Calculated properties

At the hybrid DFT (HSE06) level, Ta2W2Al (I4/mmm) (using the Ta2W2Cu cell parameters) shows a density of states within about 0.2 eV of the Fermi level of 0.662 states/eV per atom.
At the hybrid DFT (HSE06) level, VB3 (R-3m) (on the lattice of WB3) shows a calculated band gap of 0.0 eV.
At the DFT (r2SCAN) level, Ga3AlNP3 (Pmm2) shows a lowest optical phonon at the zone centre (negative if imaginary) of 89.39 cm⁻¹.
At the MACE-MPA-0 (machine-learned potential) level, Sr2AgZn (Amm2) shows a bulk modulus of 23 GPa.
According to TM, GaMg2Ge (R3m) has a density of states within about 0.2 eV of the Fermi level of 0.398 states/eV per atom and a mean Fermi velocity of 7.974 10⁵ m/s.
At the DFT (PBEsol) level, TaC (P-62m) shows a lowest optical phonon at the zone centre (negative if imaginary) of 97.49 cm⁻¹.
At the MACE-MPA-0 (machine-learned potential) level, ordered In0.5Ga0.5As0.25P0.5Sb0.25 (P2) (+2% (100) biaxial strain) shows a lowest optical phonon at the zone centre (negative if imaginary) of 56.05 cm⁻¹.
According to DFT (r2SCAN), Cu2CdGeS4 (I-42m) has a lattice constant a of 5.496 Å, a lattice constant c of 10.47 Å, a density of 4.624 g/cm³ and a mean distance to the nearest neighbour of 2.300 Å. As measured, Cu2CdGeS4 (orthorhombic, Pmn21) has a density of 4.6067 g/cm³ (X-ray density).
At the DFT (r2SCAN) level, SnO2 (Fddd) shows a volume of 14 Å³ per atom. As measured, SnO2 (P42/mnm) has a volume of 11.92 Å³/atom (diffraction).
At the r2SCAN+rVV10 level, C54-TiSi2 (+0.8% (100) biaxial strain) shows a density of states within about 0.2 eV of the Fermi level of 0.349 states/eV per atom, an energy relative to the unstrained cell of 1.935 meV/atom and a mean in-plane stress, positive in tension of 3.010 GPa.
According to DFT (PBEsol), CuInTe2 (I-42d) has an energy of formation of -0.2 eV per atom. Experiment gives it a formation enthalpy of -107.1 kJ/mol.
According to DFT (r2SCAN), Cu3Au-type ZrPt3 (+1.5% (001) biaxial strain, out-of-plane dimension fixed) has a lowest optical phonon at the zone centre (negative if imaginary) of 99.84 cm⁻¹.
According to r2SCAN+SOC, ZrVC (I-42d) has a volume of 14 Å³ per atom.
At the hybrid DFT (HSE06) level, SrAuSF (P4/nmm) shows a calculated band gap of 1.3 eV.
At the WC level, ReFePt (P3m1) (remark: not the ground state) shows a volume of 14 Å³ per atom.
According to hybrid DFT (HSE06), La2Ba2S3OCl2 (Pm) (remark: doubtful) has a hole mass (harmonic mean over directions) of 3.057 m_e.